First-principles data

- Cs3KSe6 (Cm): DFT (PBE) conduction-band effective mass 0.50 m_e
- paraguanajuatite (Bi2Se3), free-standing 2D crystal, N = 3 layers: PBE+D3(BJ) cleavage energy E_cl 0.4 J/m²
- cubic Ag2O (Pn-3m): r²SCAN0+D4 calculated energy band gap 2.1 eV; vs lab value: band gap 1.2 eV (300 K)
- AlGaO3 (R3c), neutral Al-on-Ga antisite, 40-atom cell: PBE0@PBE calculated largest spacing between adjacent energy levels near the Fermi level 6.700 eV, calculated E_LUMO − E_HOMO 6.700 eV; vs lab value: AlGaO3 (alloy, R-3c): band gap 6.45 eV (film, XPS energy-loss onset)